Computed values

Ca2Co3Cd in R-3m; DFT-LDA; calculated energy band gap 0.00 eV
AuIn2 in Pnma, (010) biaxial strain, ε = +2%; DFT (r2SCAN); atomic volume 22.9 Å³ per atom; vs experiment: unstrained AuIn2 (Fm-3m): volume 22.91 Å³/atom (diffraction)
Ba5Sb2OTe in P4/mmm; DFT (r2SCAN); average electron effective mass 0.27 m_e
Cd5S2Te3 in R-3m; PET-OMAD-S (machine-learned potential); lowest ω_opt(Γ) (< 0 if imaginary) 33.91 cm-1
TiAu2Al in P4/mmm; hybrid DFT (HSE06); calculated energy band gap 0.00 eV
Ta2IrAl5 in C2/m; PET-OMat-S (machine-learned potential); atomic volume 16.1 Å³ per atom
Ba4NiNbO8 in Cmmm; DFT (r2SCAN); ΔHf -2.79 eV atom⁻¹
TaPt3 in Fm-3m, on the lattice of TaCu3; r2SCAN+SOC; electronic DOS in a window of about ±0.2 eV centered on the Fermi energy 0.560 states/eV per atom; average Fermi velocity 4.956 10⁵ m/s
CdSc2CSn in P4/mmm; BLYP; elastic modulus C33 133.1 GPa; elastic modulus C44 44.91 GPa; Poisson's ratio (Voigt–Reuss–Hill average) 0.243; longitudinal wave velocity of the polycrystalline aggregate 5.196 km/s; polycrystalline transverse sound velocity 3.027 km/s; elastic-constant Debye temperature TD 369.3 K
LiAlO2 in P63/mmc, at 8 GPa; hybrid DFT (HSE06); average electron effective mass 0.52 m_e
CuScGaTe4 in P222; DFT (PBEsol); atomic volume 30.6 Å³ per atom
Ti3VO8 in Immm, (100) biaxial strain, ε = -1.5%; DFT (r2SCAN); largest on-site spin moment 0.977 μB; strain energy 6.030 meV/atom; direction-averaged in-plane stress σip (positive for tension) -6.009 GPa
Ti5IrGa2 in I4/mmm; r2SCAN+SOC; atomic volume 15.5 Å³ per atom
CaLa2ZrO6 in R3, at the lattice parameters of CaY2ZrO6; hybrid DFT (HSE06); average nearest-neighbor distance 2.131 angstrom; mean distance between the lanthanum site and the 6 closest atoms 2.422 angstrom
SrAuBi in P6_3/mmc; WC; bulk modulus B0 48 GPa
NaZnCoH6 in P312; DFT (PBEsol); G_VRH 18.96 GPa; Young's modulus (Voigt–Reuss–Hill average) 49.54 GPa; elastic modulus C11 119.4 GPa; elastic modulus C12 49.99 GPa; elastic modulus C13 17.96 GPa